compound & space group & case & theory & remark & result & expt. \\
\hline
CsTlZrF6 & P312 & - & hybrid DFT (HSE06) & - & calculated smallest direct gap 6.460 eV & - \\
monoclinic HgTl$_{2}$SnI$_{4}$ & C2/m, No. 12 & - & DFT (PBEsol) & - & electron effective mass 0.26 electron masses & - \\
rhombohedral ordered SnS$_{0.5}$Se$_{0.5}$Te & R3m, No. 160 & - & DFT (LDA) & doubtful: it includes the strain energy of another functional's geometry & formation energy -0.10 eV per atom & - \\
cubic TaNbMoPd & F$\bar{4}$3m, No. 216 & - & DFT (r2SCAN) & - & density 11.89 g/cm³; mean distance to the nearest neighbour 2.785 Å; lattice constant a 6.431 Å; mean distance from the Pd site to its 8 nearest neighbours 2.785 Å & - \\
orthorhombic ordered Mg$_{0.5}$Cd$_{0.5}$S$_{0.25}$Te$_{0.75}$ & Pmm2, No. 25 & - & DFT (r2SCAN) & - & electron effective mass 0.18 electron masses & - \\
tetragonal Cu$_{2}$SiO$_{4}$ & I$\bar{4}$2d, No. 122 & biaxially strained by +1.6% in the (001) plane, cell otherwise fixed & LDA+U & - & magnetic moment 0.29 μB per atom & - \\
1T-HfSe2 & P-3m1 & - & rev-vdW-DF2 & doubtful: two programs disagree under rev-vdW-DF2 & calculated band gap 0.44 eV & band gap 1.13 eV (1T octahedral layered) \\
rhombohedral LaScIn$_{2}$O$_{6}$ & R$\bar{3}$, No. 148 & [11$\bar{2}$0] axis strained uniaxially by +1.6% & SevenNet-l3i5+D3(BJ) (machine-learned potential) & - & energy relative to the unstrained cell 1.916 meV/atom; uniaxial stress, positive in tension 2.538 GPa & - \\
cubic Mg$_{2}$Pt$_{6}$B & Fm$\bar{3}$m, No. 225 & - & BEEF-vdW & - & density of states within about 0.2 eV of the Fermi level 0.597 states/eV per atom & - \\
tetragonal Sr$_{3}$PtO$_{4}$ & I4/mmm, No. 139 & - & MVS & - & electron effective mass 0.79 electron masses & - \\
trigonal CoPtW$_{2}$P$_{4}$ & P$\bar{3}$m1, No. 164 & - & r2SCAN+rVV10 & - & density of states within about 0.2 eV of the Fermi level 0.292 states/eV per atom & - \\
orthorhombic YInN$_{2}$ & Pmn2$_{1}$, No. 31 & - & DFT (PBEsol) & - & calculated smallest direct gap 1.161 eV & - \\